Computed values

| Crystal | Symmetry | System | Functional | Remark | Result | experiment |
|---|---|---|---|---|---|---|
| In2Ga3AsN4 | P1 | - | HSE06+D3(BJ) | - | calculated band gap 1.21 eV | - |
| hexagonal-diamond Ge | P63/mmc | (11-20) surface, 4.1 Å film, hydrogen-capped | DFT-PBE | - | calculated smallest direct gap 2.976 eV | - |
| Bi2Te3-type In<sub>2</sub>Te<sub>3</sub> | - | nanosheet, layer count 1 | PBE+D3(BJ) | - | density of states within about 0.2 eV of the Fermi level 0.389 states/eV per atom | - |
| Al5GaN6 | P31m | Cd substituting for Al (site 2 of 2), 20% Cd | DFT-PBEsol | doubtful | net spin moment of the cell 0.935 μB | - |
| chalcopyrite LiInTe<sub>2</sub> | - | - | DFT-PBEsol | - | formation energy -0.58 eV/atom | - |
| hexagonal Lu<sub>4</sub>P<sub>2</sub>S<sub>3</sub> | P-6m2, hexagonal | substitutional Si impurity at the P site (site 2 of 2), 1 out of 6 | DFT-PBE | - | lattice constant a 8.143 Å; lattice constant c 3.697 Å; mean distance from the doped site to its 6 nearest neighbours 3.099 Å; change in volume per atom 1.018 % | - |
| trigonal ordered Ti<sub>0.5</sub>Zr<sub>0.5</sub>S<sub>1.5</sub>Se<sub>0.5</sub> | P3m1, trigonal | substitutional vanadium impurity at the Zr site, 1 out of 4 | rev-vdW-DF2 | - | lattice constant a 3.499 Å; lattice constant c 11.65 Å; mean distance from the doped site to its 6 nearest neighbours 2.408 Å; change in volume per atom -3.543 % | - |
| monoclinic AlTaO<sub>4</sub> | C2/c, monoclinic | (010) face, d<sub>slab</sub> = 10.0 Å | DFT-PBE | doubtful: it includes the strain energy of another functional's geometry | surface energy 1.50 J/m2 | - |
| MoS<sub>2</sub> | - | nanosheet | HSE03 | - | ionization energy 6.25 eV | - |
| orthorhombic tridymite (SiO<sub>2</sub>) | C222<sub>1</sub>, orthorhombic | - | BKS (force field) | - | volume 14.8 Å³/atom | volume 15.08 Å³/atom (diffraction) |
| tetragonal WGe<sub>2</sub> | I4/mmm, tetragonal | (110) face, d<sub>slab</sub> = 11.7 Å | DFT-PBE | - | density of states within about 0.2 eV of the Fermi level 0.578 states/eV per atom | - |
| zinc-blende GaN | F-43m, cubic | - | DFT (r2SCAN) | - | mean electronic relative permittivity 5.502 | electronic permittivity 5.35 (zinc blende, single crystal, 300 K) |
| Ba2Te3 | I41md | (110) surface, 4.7 Å film | DFT-PBE | - | ionization energy 4.28 eV | - |
| triclinic ordered GeSb<sub>2</sub>Se<sub>0.5</sub>Te<sub>3.5</sub> | P1, triclinic | substitutional Bi impurity at the Sb site (site 3 of 4), 1 out of 8 | PBE0 | - | calculated widest gap near the Fermi level 1.091 eV; calculated gap between filled and empty levels 1.091 eV | - |
| orthorhombic Ru<sub>11</sub>Rh | Amm2, orthorhombic | neutral Ru-site vacancy (site 7 of 8), 36-atom supercell, Ru-rich conditions | DFT (r2SCAN) | - | formation energy 2.79 eV | - |
| TaB | - | thin (110)-oriented layer, t ≈ 11 Å, outermost Ta atoms replaced with Hf | DFT-PBEsol | - | density of states within about 0.2 eV of the Fermi level 0.450 states/eV per atom | - |
| 2H-AlP | - | (11-20) face, d<sub>slab</sub> = 9.7 Å | PBEsol+D3(BJ) | - | calculated band gap 1.78 eV | bulk AlP (zinc blende, F-43m): band gap 2.43 eV (298 K) |
| tetragonal Ga<sub>2</sub>AlAs<sub>3</sub> | I-4m2, tetragonal | (100) face, d<sub>slab</sub> = 8.1 Å | DFT (LDA) | - | surface energy 0.85 J/m2 | - |
| tetragonal ordered Al<sub>0.25</sub>In<sub>0.25</sub>Ga<sub>0.5</sub>As | P-42m, tetragonal | - | vdW-DF-C09 | - | highest zone-centre vibration of the computed cell 351.8 cm⁻¹; energy of mixing from InGa3As4 and Al3InAs4 in the P-43m structure 2.508 meV/atom | - |
| CuPt-ordered In<sub>0.5</sub>Ga<sub>0.5</sub>As | - | - | DFT (r2SCAN) | - | calculated gap between filled and empty levels 0.118 eV | - |
| trigonal TaW<sub>3</sub>S<sub>4</sub>Se<sub>4</sub> | P3m1, trigonal | neutral Ta-on-W antisite defect (next to 6 Se), simulation box of 36 atoms | PBE+D3(BJ) | - | mean outward shift of the defect site's first shell of neighbours 0.029 Å; largest shift of a host atom 0.032 Å | - |
| rhombohedral ordered Zr<sub>0.5</sub>Ti<sub>0.5</sub>C | R-3m, rhombohedral | neutral Zr-site vacancy, relative to the pure elements, supercell of 28 atoms | PET-OMAD-S (machine-learned potential) | - | formation energy 8.96 eV | - |
| rhombohedral ordered Ga<sub>0.5</sub>Al<sub>0.5</sub>Sb | R3m, rhombohedral | (11-20) face, d<sub>slab</sub> = 6.5 Å | DFT (LDA) | - | mean distance to the nearest neighbour 2.633 Å; distance between the film's outermost nuclei 4.870 Å; shortest distance between two atoms 2.615 Å | - |
| monoclinic Ga<sub>2</sub>AlP<sub>2</sub>As | Cm, monoclinic | (010) face, d<sub>slab</sub> = 3.9 Å | revPBE+D3(BJ) | - | ionization energy 5.36 eV | - |